DFT results

Within LDA, LaAg₂GeSi (#107) (+1.2% biaxial strain in the (001) plane) is found to have an average DOS within approximately ±0.2 eV of the Fermi level of 0.280 states/eV per atom.
Measurements on V (Im-3m) find a plasma energy of 5.16 eV (Drude fit by eye to infrared optical constants). Within r²SCAN+rVV10, bcc vanadium is found to have an average DOS within approximately ±0.2 eV of the Fermi level of 1.675 states/eV per atom, an average band velocity magnitude at EF of 4.146 10⁵ m/s, an unscreened plasma energy averaged over polarisation directions of 8.245 eV and a ⟨ρλ⟩ (orientational average) of 3.531 10⁻¹⁶ Ω m².
Within HSE12, ScZrIn (#107) is found to have a calculated band-gap energy of 0.00 eV.
Within r2SCAN, Mg₂ZrPt₃ (#123) (remark: doubtful) is found to have an average DOS within approximately ±0.2 eV of the Fermi level of 0.442 states/eV per atom.
Within PBEsol, Ti₂TaCN₂ (#44) is found to have an atomic volume of 9.9 A^3/atom.
Mg3ZnSeTe3 (R3m) was studied in PET-OMAD-S (machine-learned potential), where its formation energy from the elements equals -0.80 eV per atom.
Ba₃Ti₂O₇ (#139) was studied in vdW-DF-C09 (remark: doubtful: it includes the strain energy of another functional's geometry), where its formation energy from the elements equals -3.43 eV per atom.
Experimentally, Sc2Te3 (hexagonal) has a density of 5.29 g/cm³ (298 K). scandium(III) telluride (Sc₂Te₃) (#164) was studied in r²SCAN+D3(BJ), where its crystal density equals 5.154 g/cm³, its mean nearest-neighbour (NN) spacing equals 2.874 Å, its unit-cell parameter a equals 4.125 Å, its unit cell dimension c equals 10.34 Å and its average first-shell bond length around the Te site equals 2.939 Å.
Rb2NaRhI4Br2 (C2/m) (at 1 GPa) was studied in PBEsol (remark: doubtful), where its average high-frequency dielectric constant equals 4.758 and its static refractive index n(0) averaged over directions equals 2.181.
Within mBEEF, Rb₃K₂AgSb₂ (#166) is found to have an atomic volume of 40.2 A^3/atom.
Within HSE06, D1a MoNi₄ is found to have an average DOS within approximately ±0.2 eV of the Fermi level of 0.611 states/eV per atom.
IrRhPt₁₀ (#12) (+4.5% biaxial strain in the (001) plane) was studied in HSE06, where its average DOS within approximately ±0.4 eV of the Fermi level equals 1.069 states/eV per atom and its average in-plane stress (tensile positive) equals 5.221 GPa.
Sr₂As (#139) was studied in PBEsol, where its atomic volume equals 31.6 A^3/atom.
Ba₂CaMgN₈ (#5) was studied in r2SCAN, where its formation energy from the elements equals -0.41 eV per atom.
Cd4ZnSTe4 (R3m) (-1% biaxial strain in the (11-20) plane) was studied in PET-MAD-S 1.6 (machine-learned potential), where its lowest Γ-point phonon frequency excluding acoustic modes (imaginary reported as negative) equals 19.08 1/cm.
CsAuH2 (R-3m) was studied in HSE06, where its formation energy from the elements equals -0.27 eV per atom.